formula, space group, system, method, work function [eV], experiment
ErCd4, Imma, (121) surface, r2SCAN, 3.82, -
iridium pernitride (IrN2), "P21/c, no. 14", (100) facet, r2SCAN, 4.87, -
Al5Te4Se4, "F-43m, no. 216", (210) facet, r2SCAN, 5.68, -
Zr8C2N3, C2/m, (310) surface, r2SCAN, 3.32, -
9R Li, R-3m, (11-20) surface, r2SCAN, 2.97, "Li (Im-3m): work function 2.93 eV (polycrystal, field emission)"
Fe8Al3, "R-3m, no. 166", (11-20) facet, r2SCAN, 4.71, -
MgCoNi, Imma, (301) surface, r2SCAN, 3.76, -
CaGaP, "Pnma, no. 62", (011) facet, r2SCAN, 2.70, -
Nb3C2, "Fddd, no. 70", (102) facet, r2SCAN, 3.61, -
CaCu5-type SrPt5, -, (20-21) facet, r²SCAN+rVV10, 4.32, -
La2UTc2, "C2/c, no. 15", (010) facet, r²SCAN+rVV10, 3.08, -
Mn3Ru, Fm-3m, (110) surface, r2SCAN, 4.54, -
In4S, "I4/m, no. 87", (110) facet, r²SCAN+rVV10, 3.88, -
B2 HfRh, -, (221) facet, r2SCAN, 3.67, -
NaCd2, P6/mmm, (11-22) surface, PBEsol, 3.26, -
Y3HgTe2, "Immm, no. 71", (103) facet, r²SCAN+rVV10, 3.36, -
TiV2Cr, "Immm, no. 71", (112) facet, r2SCAN, 4.37, -
GdPb, P4/mmm, (210) surface, r2SCAN, 3.32, -
Pd5In3, "Pbam, no. 55", (010) facet, r2SCAN, 4.42, -
TiWRe, "Cmcm, no. 63", (010) facet, r2SCAN, 4.82, -
B2 NiAl, Pm-3m, "(221) surface, no spin", r2SCAN, 4.61, "NiAl (CsCl structure (B2), Pm-3m): work function 4.81 eV ((110) face, photoemission low-energy cutoff)"
B2 PdBe, -, (110) facet, r2SCAN, 5.07, -
Hf3SnC, "Cmcm, no. 63", (130) facet, PBEsol, 4.05, -
Ba3Sn5, "Cmcm, no. 63", (100) facet, r2SCAN, 2.45, -
Rb3Ga2As2, "R-3m, no. 166", (01-18) facet, r²SCAN+rVV10, 2.62, -
NaZnSb2, "Pmmn, no. 59", (101) facet, r²SCAN+rVV10, 3.81, -
Sc11Rh4In9, Cmmm, (120) surface, r²SCAN+rVV10, 3.80, -
VRh, "Cmmm, no. 65", (021) facet, r2SCAN, 4.68, -
magnesium oxide (MgO), "Pm-3m, no. 221", (100) facet, r2SCAN, 1.95, "MgO (Fm-3m): work function 3.5 eV (catalyst support, listed as n-type)"
HfNb2C3, P-3m1, (10-12) surface, r2SCAN, 3.49, -
ZrCoSn, P-62m, (30-32) surface, r2SCAN, 4.11, -
CoBe4, "I4/m, no. 87", "(110) facet, spin-paired calculation", r2SCAN, 3.89, -